DFT results

crystal, space group, lab value, theory, remark, aggregate shear modulus [GPa], polycrystalline elastic modulus E [GPa], orientation-averaged Poisson's ratio, C11 [GPa], C12 [GPa], C13 [GPa]
CuCrO2, "R-3m, #166", C11 242 GPa (experimental value quoted from Aktas et al.), vdW-DF-cx, -, 50.0, 136, 0.356, 190, 77.3, 152
rock-salt EuS, Fm-3m, "C11 131 GPa (cubic, 77 K), C12 11 GPa (ultrasonic velocity)", rev-vdW-DF2, -, 42.2, 102, 0.206, 155, 9.0, 9.0
α-Zr, "P63/mmc, #194", "shear modulus 34 GPa (polycrystal), Young's modulus 94.5 GPa (hexagonal, 298 K), Poisson's ratio 0.35 (298 K, grade 702, commercial purity), C11 143.4 GPa (hcp, single crystal, 298 K), C12 74 GPa (experimental value quoted from Landolt-Börnstein), C13 65.3 GPa (single crystal, 298 K)", BLYP, -, 30.3, 81.6, 0.347, 134, 60.0, 66.0
C49 ZrSi2, -, "Young's modulus 234.8 GPa (ceramic, 293 K, hot pressed, grain size 20-30 um), Poisson's ratio 0.22", B3LYP, perhaps far from converged in the k-mesh, 91.2, 218, 0.198, 228, 70.7, 73.1
cubic Mg2Si, -, "shear modulus 47.6 GPa (Voigt average from measured stiffnesses), Young's modulus 110 GPa (resonant ultrasound), Poisson's ratio 0.18, C11 121 GPa, C12 22 GPa (300 K)", HSEsol, -, 50.7, 118, 0.167, 128, 24.5, 24.5
fluorite-type SrCl2, Fm-3m, "shear modulus 14.69 GPa (fluorite, 300 K, Hill average from single-crystal constants, resonance), Poisson's ratio 0.313 (fluorite, 300 K, Hill average of single-crystal constants, pulse ultrasonic elastic constants), C11 68 GPa (fluorite, single crystal, 300 K, ultrasonic), C12 16 GPa (fluorite, single crystal, 300 K, ultrasonic)", PBE0, -, 14.4, 38.2, 0.322, 70.9, 18.3, 18.3
HgTe, "F-43m, #216", "shear modulus 14.7 GPa, Young's modulus 39.4 GPa (290 K, Hill average from single-crystal stiffnesses), Poisson's ratio 0.344 (isotropic average of measured elastic constants), C11 54.8 GPa (zincblende, 290 K), C12 38.1 GPa (zincblende, 290 K)", optB88-vdW, -, 11.3, 30.8, 0.358, 44.3, 32.2, 32.2
matlockite-type SrClF, P4/nmm, "C11 93.8 GPa (ultrasonic and Brillouin scattering), C12 29.6 GPa (ultrasonic and Brillouin scattering)", rev-vdW-DF2, -, 27.2, 69.7, 0.283, 92.0, 29.1, 40.8
spinel ZnFe2O4, -, "shear modulus 62.5 GPa (single crystal, Hill average of ultrasonic elastic constants of Watanabe et al.), C11 233.8 GPa (single crystal, 0 K, ultrasound velocity), C12 140.8 GPa (single crystal, ultrasonic)", RPBE, -, 57.3, 152, 0.323, 194, 118, 118
B2 NiAl, -, "shear modulus 76 GPa, Young's modulus 206 GPa (B2), Poisson's ratio 0.31 (CsCl type (B2)), C11 212 GPa, C12 143.2 GPa (single crystal)", vdW-DF2, -, 58.7, 155, 0.318, 180, 123, 123
rock-salt BaO, "Fm-3m, #225", "shear modulus 36.7 GPa, Poisson's ratio 0.256 (rock salt, single crystal, 298 K, Hill average from single-crystal constants, ultrasonic pulse), C11 125.7 GPa (single crystal, 293 K, ultrasonic), C12 50 GPa", AM05, -, 36.5, 93.9, 0.287, 125, 47.8, 47.8
Ca2N, "R-3m, #166", -, PBEsol, -, 15.8, 41.5, 0.310, 106, 29.3, 6.0
theta-CuAl2, I4/mcm, "shear modulus 41.4 GPa (4.2 K, ultrasonic pulse-echo), Young's modulus 103 GPa, Poisson's ratio 0.34", revPBE+D3, -, 48.1, 127, 0.321, 201, 89.6, 67.0
ordered chalcopyrite ZnSnP2, -, -, PBE0, -, 43.4, 109, 0.255, 112, 54.0, 54.6
ZnO, -, "shear modulus 44.2 GPa (zincite, polycrystal, 298 K, 99% dense, ultrasonic interferometry), Young's modulus 127 GPa, Poisson's ratio 0.358 (hexagonal, 293 K, polycrystal average from single-crystal data), C11 209 GPa (zincite, single crystal, 298 K), C12 121.1 GPa (zincite, single crystal, 298 K), C13 105.1 GPa (zincite, single crystal, 298 K)", vdW-DF3-opt2, -, 40.8, 111, 0.366, 196, 117, 101
α-WB, I41/amd, "WB (β, orthorhombic Bf CrB-type, Cmcm): Young's modulus 608 GPa", vdW-DF-cx, -, 210, 526, 0.254, 574, 248, 240